Simulation summary

Calculations on Pr3Lu3CrSbTe in P-62m with r²SCAN yield an E_f of -0.69 eV per atom.

Calculations on intermetallic Co3Pt in P-6m2 with r²SCAN yield an E_f of 0.01 eV per atom.

Calculations on manganese niobium nitride (MnNb2N3) in P-62m with r²SCAN yield an E_f of -0.96 eV per atom.

With r²SCAN, we obtain for tantalum chromium carbide (Ta15CrC16) in Im-3m an E_f of -0.64 eV per atom.

With r²SCAN, we obtain for lanthanum rhodium carbide (La2Rh3C2) in P2/m an E_f of -0.42 eV per atom.

With r²SCAN, we obtain for intermetallic MgMn3CoNi3 in R-3m an E_f of -0.22 eV per atom.

With r²SCAN, we obtain for Ti3Ni3As in P1 (no spin) an E_f of -0.55 eV per atom.

With r2SCAN+rVV10, we obtain for lanthanum scandium carbide (LaScC2) in Pm an E_f of -0.36 eV per atom.

With r2SCAN+U, we obtain for Co2MnSiO6 in R3 an E_f of -1.99 eV per atom.

Calculations on BeB2O4 in Pna2_1 with PBE0 yield an E_f of -2.59 eV per atom.

With r²SCAN, we obtain for Cu2P2O7 in Fdd2 an E_f of -1.80 eV per atom.

Calculations on aluminum tungsten oxide (AlWO5) in P2_1/c with r2SCAN+rVV10 yield an E_f of -2.46 eV per atom.

Calculations on manganese iron nitride (MnFe4N5) in I-4m2 with PBEsol yield an E_f of -0.30 eV per atom.

Calculations on Y2Fe2O5F2 in I4_1/amd with r²SCAN yield an E_f of -2.89 eV per atom.

With r2SCAN+U, we obtain for SrCo2GeO6 in P-1 an E_f of -1.87 eV per atom.

With HSE06, we obtain for Bi2Pa2NpHfO12 in Pm an E_f of -2.98 eV per atom.

Calculations on iron cobalt arsenide (FeCoAs) in P-62m with r²SCAN yield an E_f of -0.03 eV per atom.

Calculations on cobalt rhodium silicide (CoRhSi) in Pnma with r²SCAN yield an E_f of -0.55 eV per atom.

With PBEsol, we obtain for Y2Ti2O7 in C2/m an E_f of -3.40 eV per atom. When Y2Ti2O7 (Fd-3m) is measured, the formation enthalpy is -3870 kJ/mol (powder, 298.15 K, oxide melt solution calorimetry).

With r2SCAN+U, we obtain for iron aluminum rhodium oxide (FeAlRh2O6) in R3 an E_f of -1.69 eV per atom.

With PBEsol, we obtain for Nd3Tb3CrBiTe in P-6 an E_f of -0.47 eV per atom.

Calculations on BaAl2Ge in Pnma with r²SCAN yield an E_f of -0.46 eV per atom.

Calculations on LiFe(SO4)F in P-1 with r2SCAN+U yield an E_f of -2.01 eV per atom.

Calculations on titanium osmium copper telluride (Ti8OsCu2Te) in P-1 with HSE06+D3 yield an E_f of -0.32 eV per atom.